We ran PET-MAD-S 1.6 (machine-learned potential) on Zr2Si [P4/nmm] and found that its incompressibility is 110 GPa.
When MoNi3Pd4 [P-4m2] is calculated with PET-OMat-S (machine-learned potential), the incompressibility is 187 GPa.
When AgAl [P-6m2] (periodic 1/1 multilayer) is calculated with HSE, the incompressibility is 94 GPa.
We ran EAM (force field) on Pt2NiCo [Pmmm] (periodic 1/1 multilayer) and found that its incompressibility is 224 GPa.
When RuTa5 [Cmmm] is calculated with PET-MAD-S 1.6 (machine-learned potential), the incompressibility is 163 GPa.
When Mo2C (Pbcn) is measured, the bulk modulus is 307 GPa (by high-pressure x-ray diffraction). We ran GGA-PBEsol on Mo2C [P-3m1] and found that its incompressibility is 289 GPa.
We ran MACE-MPA-0+D3(BJ) (machine-learned potential) on Nb2LuYO8 [C2] (periodic 1/1 multilayer) and found that its incompressibility is 153 GPa.
We ran SevenNet-0 (machine-learned potential) on MoY2O2 [I4/mmm] and found that its incompressibility is 64 GPa.